Simulation summary

compound  symmetry  system  functional  result  experiment
beta-GaS  P63/mmc  +2.25% uniaxial strain along [0001]  PET-MAD-S 1.6+D3(BJ) (machine-learned potential)  volume 21.7 Å³/atom  unstrained GaS (P63/mmc): volume = 21.57 Å³/atom (diffraction)
tetragonal CsLiS  P4/nmm  -  GGA-PBEsol  elastic constant C33 26.05 GPa; elastic constant C44 15.03 GPa; Poisson's ratio (Hill average) 0.223; longitudinal speed of sound in a polycrystal 3.343 km/s; transverse speed of sound in a polycrystal 1.995 km/s; elastic Debye temperature 225.1 K  -
Sc2S3  C2/m  -2.25% uniaxial strain along [010], other dimensions held  DD-r2SCANH  calculated smallest direct gap 2.440 eV  unstrained Sc2S3 (Fddd): band gap = 2.8 eV
rhombohedral CsLuSeTe  R3m  -  PET-MAD-S 1.6 (machine-learned potential)  bulk modulus 35 GPa  -